Simulation summary

Compound; Symmetry; System; Functional; Remark; Result; measured
1T-titanium(IV) selenide; -; biaxially strained by -2.4% in the (0001) plane; PBE+D3(BJ); without LO-TO splitting; maximum zone-center phonon frequency (no LO-TO splitting) 326 cm^-1; -
rhombohedral magnesium diiodide (MgI2); R-3m; biaxially strained by -0.8% in the (0001) plane; PBE+D4; without LO-TO splitting; maximum zone-center phonon frequency (no LO-TO splitting) 271 cm^-1; -
hexagonal Sc2In; P6_3/mmc; biaxially strained by -3.6% in the (10-10) plane; SCAN; -; mean density of states in a window of roughly ±0.2 eV centred on EF 1.200 states/eV per atom; -
zinc-blende GaAs; F-43m; -; HSE06; -; theoretical E_gap 1.1 eV; band gap 1.42 eV (zincblende, 300 K, spectroscopic ellipsometry)